Calculated properties

Formula  Symmetry  Case  Theory  Atomic volume [Å^3/atom]  observed
Ga2PAs  Pmn21  -  DFT-LDA  20.9  -
zircon-type scandium phosphate  I41/amd, tetragonal  uniaxial strain ∥ [110]: -1.5%  PET-OMat-S (machine-learned potential)  10.7  unstrained ScPO4 (I41/amd): volume = 10.50 Å³/atom (diffraction)
ScAlAs2  P3m1  -  DFT (PBE)  26.2  -
rutile tungsten dioxide  P42/mnm, tetragonal  -  revPBE  11.4  WO2 (P21/c): volume = 11.09 Å³/atom (diffraction)
NbP  I41md  -  DFT (PBE)  16.0  -
Ga5P2As3  R3m  +2.25% uniaxial strain along [11-20]  PET-OMAD-S+D3(BJ) (machine-learned potential)  21.2  -
tetragonal Hf4Zr3C3N4  I4mm, tetragonal  uniaxial strain ∥ [100]: +2%  PET-MAD-S 1.6 (machine-learned potential)  12.3  -
MoP  P-6m2  -  SevenNet-l3i5 (machine-learned potential)  14.6  volume = 14.35 Å³/atom (diffraction)
orthorhombic CrAsO4F  Pnma, orthorhombic  -  PBE+U  13.3  -
B2 YZn  -  -  DFT (PBE)  22.9  volume = 22.90 Å³/atom (diffraction)
monoclinic Ti3IrSi4  Pm, monoclinic  -  MACE-MPA-0 (machine-learned potential)  14.3  -
hexagonal TaMn2  P63/mmc, hexagonal  -  MACE-MPA-0 (machine-learned potential)  13.0  volume = 13.26 Å³/atom (diffraction)
vacancy-ordered double perovskite Rb2SnCl6  Fm-3m  -  r2SCAN meta-GGA  29.3  volume = 28.94 Å³/atom (diffraction)
cubic NiRuCuAl  F-43m, cubic  -  DFT (PBE)  12.7  -
trigonal CaZnO2  P3m1, trigonal  -  DFT (PBEsol)  11.5  -
GaAl7P8  R3m  -  PET-MAD-S 1.6+D3(BJ) (machine-learned potential)  20.2  -